## vacancy-ordered double perovskite potassium hexachlorotitanate in #225, neutral Cu interstitial defect, 36-atom supercell, elemental reference states
PBEsol results
E_f: 1.14 eV

## Y3InS(1 0 0) in #63, 3.9-Å-thick slab
HSE06 results
remark: doubtful: it includes the strain energy of another functional's geometry
γ_surf: 1.16 J/m2

## V3W3Ge2 in R32
PBEsol results
density of states N(E) averaged over approximately EF ± 0.2 eV: 0.400 states/eV per atom
modulus of rigidity (Hill average): 134.7 GPa
Hill Young's modulus EH: 341.7 GPa
c11: 419.2 GPa
c12: 154.8 GPa
c13: 165.3 GPa

## Mg3HgTe3Se in #160
LDA (VWN) results
remark: doubtful: it includes the strain energy of another functional's geometry
E_mix (ref. Mg3HgTe4 and Mg3HgSe4, both P-43m): 9.216 meV atom⁻¹

## BaCa2Mg2In2 in R-3m, Pb substituting for In, 1 in 8
r2SCAN+SOC results
density of states N(E) averaged over approximately EF ± 0.4 eV: 0.446 states/eV per atom

## ZrSi2 in P21/m
PBEsol results
cell volume per atom: 16.3 Å³ per atom
experimental value: ZrSi2 (Cmcm): volume 16.71 Å³/atom (diffraction)

## PbSbO2I, (110) film, about 11 Å thick (on the ordered crystal's own axes), with Cl for the outermost I
HSE06 results
calculated bandgap: 3.35 eV

## KAs2(0 1 0) in #12, 10.9-Å-thick slab
r2SCAN+D3(BJ)-ATM results
electron affinity (EA): 3.10 eV

## Ca4AgCuN2 in Amm2, (010) surface, 7.0 Å film
r²SCAN results
⟨dNN⟩: 2.326 Å
slab thickness between the outermost nuclei: 5.833 Å
minimum nearest-neighbour distance: 2.195 Å

## RbKSb2S4(1 0 0) in #5, 15.2-Å-thick slab
PBEsol results
electron affinity (EA): 2.85 eV

## Zr5Sb3S in #162, neutral S vacancy defect, 54-atom supercell, elemental reference states
r²SCAN results
E_f: 2.39 eV

## CrIr2Rh in #38, neutral H interstitial defect, 32-atom supercell, elemental reference states
r²SCAN results
E_f: 0.42 eV

## MgIr2Zn6 in R-3m, (11-20) surface, 14.6 Å film
PBEsol results
γ_surf: 1.24 J/m2

## Ti4CrCN4 in #12, neutral N vacancy defect (next to 1 Cr and 5 Ti), supercell size: 30 atoms
r²SCAN results
remark: not the ground state
density of states N(E) averaged over approximately EF ± 0.4 eV: 0.380 states/eV per atom
spin polarisation near the Fermi level: 2.55 %
net spin magnetic moment per cell: 5.806 μ_B
highest spin moment of any atom: 2.483 μ_B

## Ti2Pt2GaSb in #122
PBEsol results
B0: 153 GPa

## K3Ag5F8 in #38
HSE06 results
calculated bandgap: 2.80 eV

## CrGa3 in #136, neutral Ga vacancy defect (2-fold site), Ga-rich limit, 32-atom supercell
r2SCAN+rVV10 results
remark: doubtful
E_f: 2.04 eV

## AgInTe2 in P3m1, (11-20) surface, 9.1 Å film
PBEsol results
γ_surf: 0.19 J/m2

## Sr2Ta2O7 (strontium pyrotantalate) in #12, (1 1 0)-oriented surface, 11.2-Å-thick slab
HSE06 results
calculated bandgap: 5.46 eV
experimental value: bulk Sr2Ta2O7 (Cmcm): band gap 4.6 eV (powder)

## V2WFe in #225, neutral Fe vacancy defect, 32-atom supercell, elemental reference states
MACE-MPA-0 (machine-learned potential) results
E_f: 3.15 eV

## SnGe4Se3Te2 in #8, neutral Se vacancy defect (site 1 of 3), 30-atom supercell, elemental reference states
OFR2 results
remark: doubtful: it includes the strain energy of another functional's geometry
E_f: 2.26 eV

## Zr4O in #148, C incorporated on the O sublattice (site 1 of 2), substitution level 1/6
vdW-DF2 results
ΔE_sub: 4.15 eV

## chalcopyrite copper gallium disulfide, Ti incorporated on the Ga sublattice, x_Ti = 25%
PBEsol+DMFT results
long-time d-shell moment in the paramagnet (maximum over sites): 0.978 μ_B
largest instantaneous d-electron local moment: 1.571 μ_B

## Fe2Al3(0 0 1) in #139, 21.4-Å-thick slab
LDA results
remark: doubtful: it includes the strain energy of another functional's geometry
γ_surf: 1.28 J/m2

## In5Se in Cm
PBEsol results
lattice constant a: 11.96 Å
lattice constant b: 3.851 Å
cell parameter along the c axis: 7.992 Å
mass per unit volume: 6.875 g/cc
⟨dNN⟩: 2.933 Å
lattice angle β of the conventional cell: 121.0 degrees

## Y2PdGe in P21/m
HSE06 results
calculated bandgap: 0.00 eV

## HfScNi2Al10 in #139
LDA results
density of states N(E) averaged over approximately EF ± 0.4 eV: 0.358 states/eV per atom

## NbPd4(1 0 0) in #87, 15.6-Å-thick slab
WC results
vacuum work function: 4.28 eV

## Hf3ZrCo2(1 1 0) in #26, 11.4-Å-thick slab
r²SCAN results
density of states N(E) averaged over approximately EF ± 0.2 eV: 0.763 states/eV per atom

## HfNbN2(1 0 0) in #57, 12.2-Å-thick slab
HSE06 results
vacuum work function: 4.08 eV

## WIr2In(1 1 0) in #123, 4.0-Å-thick slab
HSE06 results
vacuum work function: 4.72 eV

## Ag2Rh2Pt5 in Imm2
LDA results
calculated bandgap: 0.00 eV